Q: What does evGW0@r2SCAN give for perovskite LaScO3 (uniaxial ε_[010] = +2.4%, ε_⊥ = 0)?
A: The calculated smallest direct gap is 7.078 eV.
In experiments on unstrained LaScO3 (Pnma), the band gap is 6.0 eV (onset of optical conductivity).

Task: estimate the hybrid DFT (HSE06) result for CsH2I (Pmmn) (+0.8% biaxial strain parallel to (001)).
Answer: calculated smallest direct gap 5.498 eV

Task: estimate the PBEsol0 result for AlSiP (R3m) (+0.75% biaxial strain parallel to (11-20)).
Answer: calculated smallest direct gap 3.269 eV

Q: What does DFT-PBEsol give for MgZnO2 (Pmmn) (-1.5% biaxial strain in the (100) plane)?
A: The calculated smallest direct gap is 3.087 eV.
Measurements on MgZnO2 (alloy, P63mc) find a band gap of 4.5 eV (film).

Task: estimate the DFT-PBEsol result for beta-GaN (uniaxial strain ∥ [111]: -3%).
Answer: calculated smallest direct gap 1.642 eV
Experimentally, unstrained GaN (zincblende, F-43m) has a band gap of 3.28 eV (0 K).

Task: estimate the DSH result for Sr2AgO2I (R-3m).
Answer: calculated smallest direct gap 4.664 eV

Q: What does SOGGA11 give for tetragonal SiS2 (I-42d)?
A: The calculated smallest direct gap is 3.552 eV.

Task: estimate the HSE12 result for SrSe2 (C2/c).
Answer: calculated smallest direct gap 1.803 eV

Q: What does DFT (LDA) give for Y3LuO6 (P3m1) (in the La3LuO6 lattice)?
A: The calculated smallest direct gap is 3.389 eV.

Q: What does HISS+SOC give for InAlP2 (I-42d) (+3% biaxial strain in the (001) plane)?
A: The calculated smallest direct gap is 2.253 eV, the total energy per atom referenced to zero strain is 15.19 meV atom⁻¹ and the average in-plane stress (tensile positive) is 3.500 GPa.
Measurements on Al0.5In0.5P (alloy, F-43m) find a smallest direct gap of 2.61 eV (film, 6e+17 carriers per cm³, p-type cladding layer in laser structure, photoreflectance).

Task: estimate the evGW@r2SCAN result for KRb2TlCl6 (R-3).
Answer: calculated smallest direct gap 6.055 eV

Task: estimate the PBE0 result for dreyerite (BiVO4) (uniaxial ε_[100] = +1.6%, ε_⊥ = 0).
Answer: calculated smallest direct gap 4.700 eV, total energy per atom referenced to zero strain 2.011 meV atom⁻¹ and σ (uniaxial, tension positive) 2.666 GPa